{"compound": "GaSc3N4", "space_group": "R-3m", "method": "AM05", "calculated widest gap near the Fermi level [eV]": 0.489, "calculated gap between filled and empty levels [eV]": 0.489}
{"compound": "beta-Ga2Se3", "space_group": "Cc", "system": "neutral Se monovacancy (site 1 of 3), cell size N_atoms = 30", "method": "DFT (PBEsol)", "calculated widest gap near the Fermi level [eV]": 1.202, "calculated gap between filled and empty levels [eV]": 1.202, "observed": "undoped Ga2Se3 (β, Cc): band gap 1.98 eV (300 K, electrical)"}
{"compound": "AlGaN2", "space_group": "P3m1", "system": "neutral Al-on-Ga antisite (site 1 of 2), cell size N_atoms = 32", "method": "PBE0@PBE", "calculated widest gap near the Fermi level [eV]": 4.731, "calculated gap between filled and empty levels [eV]": 4.731}
{"compound": "Ga3ScO6", "space_group": "Cm", "system": "neutral O monovacancy (next to 2 Ga and 1 Sc), cell size N_atoms = 30", "method": "DFT (PBE)", "calculated widest gap near the Fermi level [eV]": 1.680, "calculated gap between filled and empty levels [eV]": 1.680}
{"compound": "Zn3Na2Te4", "space_group": "P-43m", "system": "neutral Na monovacancy (site 2 of 2), cell size N_atoms = 36", "method": "DFT (PBE)", "calculated widest gap near the Fermi level [eV]": 1.073, "calculated gap between filled and empty levels [eV]": 0.000}
{"compound": "Mo4Se3S5", "space_group": "Cm", "method": "HSE06@PBE", "calculated widest gap near the Fermi level [eV]": 1.317, "calculated gap between filled and empty levels [eV]": 1.317}
{"compound": "cubic perovskite KMnF3", "space_group": "Pm-3m", "method": "DFT (PBEsol)", "calculated widest gap near the Fermi level [eV]": 2.139, "calculated gap between filled and empty levels [eV]": 2.139}
{"compound": "Ti2ZrPb3O9", "space_group": "Cmm2", "method": "DFT (PBEsol)", "calculated widest gap near the Fermi level [eV]": 2.199, "calculated gap between filled and empty levels [eV]": 2.199}
{"compound": "SnTiS4", "space_group": "P-3m1", "method": "PBE+D3(BJ)", "calculated widest gap near the Fermi level [eV]": 0.255, "calculated gap between filled and empty levels [eV]": 0.255}
{"compound": "AlN", "method": "optB88-vdW", "calculated widest gap near the Fermi level [eV]": 4.342, "calculated gap between filled and empty levels [eV]": 4.342, "observed": "band gap 6.2 eV (2H, direct)"}
{"compound": "Nb2SrBa3O9", "space_group": "P-3m1", "system": "Ca replacing Ba (12-fold site), 1 of 6 replaced", "method": "HSE06 hybrid DFT", "calculated widest gap near the Fermi level [eV]": 4.385, "calculated gap between filled and empty levels [eV]": 4.385}
{"compound": "Bi3SbSe3Te3", "system": "2D form", "method": "DFT-LDA", "calculated widest gap near the Fermi level [eV]": 0.674, "calculated gap between filled and empty levels [eV]": 0.674}
{"compound": "MoWSe3Te", "space_group": "P3m1", "system": "As replacing Se (site 2 of 6), 1 of 18 replaced", "method": "DFT-LDA", "calculated widest gap near the Fermi level [eV]": 0.328, "calculated gap between filled and empty levels [eV]": 0.000}
{"compound": "hexagonal La2O3", "space_group": "P-3m1", "system": "N substituting for O (6-fold site), under +1% of biaxial strain in the (0001) plane, 1 in 18", "method": "DFT-LDA", "calculated widest gap near the Fermi level [eV]": 2.512, "calculated gap between filled and empty levels [eV]": 0.000, "observed": "undoped La2O3 (P-3m1): band gap 6.0 eV"}
{"compound": "Ti4Bi2O11", "space_group": "C2/m", "system": "neutral Bi monovacancy, cell size N_atoms = 34", "method": "DFT (PBE)", "calculated widest gap near the Fermi level [eV]": 1.617, "calculated gap between filled and empty levels [eV]": 0.294, "observed": "undoped Ti4Bi2O11 (monoclinic, C2/c): optical gap 3.24 eV (powder, UV-Vis diffuse reflectance)"}
{"compound": "WMoSe4", "space_group": "P-6m2", "system": "S replacing Se (next to 3 Mo), 1 of 16 replaced", "method": "r²SCAN+rVV10", "calculated widest gap near the Fermi level [eV]": 0.867, "calculated gap between filled and empty levels [eV]": 0.867, "observed": "Mo0.5W0.5Se2 (monolayer, P63/mmc): optical gap 1.57 eV (monolayer, 300 K, photoluminescence)"}
{"compound": "BN", "space_group": "P-6m2", "system": "neutral O in an interstitial position, cell size N_atoms = 36", "method": "DFT-LDA", "calculated widest gap near the Fermi level [eV]": 3.052, "calculated gap between filled and empty levels [eV]": 3.052, "observed": "undoped BN (P-6m2): optical gap 6.04 eV (deep-UV cryogenic micro-photoluminescence of the exciton)"}
{"compound": "GeSi2N4", "space_group": "P21/m", "method": "HSEsol", "calculated widest gap near the Fermi level [eV]": 5.231, "calculated gap between filled and empty levels [eV]": 5.231}
{"compound": "AgI", "space_group": "F-43m", "system": "Na substituting for Ag, 1 in 16", "method": "GFN1-xTB (tight binding)", "calculated widest gap near the Fermi level [eV]": 2.737, "calculated gap between filled and empty levels [eV]": 2.737, "observed": "undoped AgI (zincblende, F-43m): band gap 2.8 eV"}
{"compound": "B3C6PN2", "space_group": "P1", "method": "rev-vdW-DF2", "calculated widest gap near the Fermi level [eV]": 1.895, "calculated gap between filled and empty levels [eV]": 1.895}
{"compound": "PtSn2SSe5", "system": "In replacing Sn (next to 1 S and 5 Se) in a sheet, 25% In substitution", "method": "r2SCAN meta-GGA", "calculated widest gap near the Fermi level [eV]": 1.074, "calculated gap between filled and empty levels [eV]": 0.000}
{"compound": "YAlO3", "space_group": "P3m1", "system": "N replacing O (next to 1 Al), 16.7% N substitution", "method": "r2SCAN meta-GGA", "calculated widest gap near the Fermi level [eV]": 1.033, "calculated gap between filled and empty levels [eV]": 0.000}
{"compound": "rocksalt NaI", "method": "HSE06@PBE", "calculated widest gap near the Fermi level [eV]": 4.632, "calculated gap between filled and empty levels [eV]": 4.632, "observed": "band gap 5.8 eV"}
{"compound": "MgSrBaTeO6", "space_group": "F-43m", "method": "PBEsol0", "calculated widest gap near the Fermi level [eV]": 4.580, "calculated gap between filled and empty levels [eV]": 4.580}
{"compound": "zinc-blende SiGe", "space_group": "F-43m", "system": "neutral Si-on-Ge antisite, 32-atom cell", "method": "HSE06@PBE", "remark": "doubtful: the k-points may have missed a band edge, or a crossing of bands", "calculated widest gap near the Fermi level [eV]": 1.157, "calculated gap between filled and empty levels [eV]": 1.157, "observed": "Si0.5Ge0.5 (alloy, amorphous): optical gap 1.43 eV (film, hydrogenated a-Si,Ge:H, about 50 at.% Ge, magnetron sputtered, Tauc plot)"}
{"compound": "Sn2S3Se", "space_group": "P3m1", "method": "PBE+D3", "calculated widest gap near the Fermi level [eV]": 0.596, "calculated gap between filled and empty levels [eV]": 0.596}
{"compound": "Na2RbBO3", "space_group": "Pmmn", "system": "H replacing O (5-fold site), 16.7% H substitution", "method": "HSE06+D3(BJ)", "remark": "doubtful", "calculated widest gap near the Fermi level [eV]": 2.740, "net spin moment of the cell [μB]": 0.000, "largest spin moment on one atom [μB]": 0.000}
{"compound": "stannite-type SnCdCu2Se4", "method": "B3LYP", "remark": "doubtful", "calculated widest gap near the Fermi level [eV]": 0.829, "observed": "band gap 0.96 eV (tetragonal)"}
{"compound": "Ga6P5As", "space_group": "R3", "method": "r2SCAN meta-GGA", "calculated widest gap near the Fermi level [eV]": 1.510, "calculated gap between filled and empty levels [eV]": 1.510}
{"compound": "CsGeBr2I", "space_group": "Pm", "system": "neutral interstitial Br, cell size N_atoms = 30", "method": "DFT (PBE)", "calculated widest gap near the Fermi level [eV]": 0.816, "calculated gap between filled and empty levels [eV]": 0.000}
{"compound": "AlGaO3", "space_group": "Cm", "system": "neutral O monovacancy (next to 1 Al and 3 Ga), cell size N_atoms = 30", "method": "DFT (PBEsol)", "calculated widest gap near the Fermi level [eV]": 2.756, "calculated gap between filled and empty levels [eV]": 2.756, "observed": "AlGaO3 (alloy, R-3c): band gap 6.45 eV (film, XPS energy-loss onset)"}
{"compound": "SiGe2N4", "space_group": "P2_1/m", "method": "HSE06 hybrid DFT", "calculated widest gap near the Fermi level [eV]": 4.516, "calculated gap between filled and empty levels [eV]": 4.516}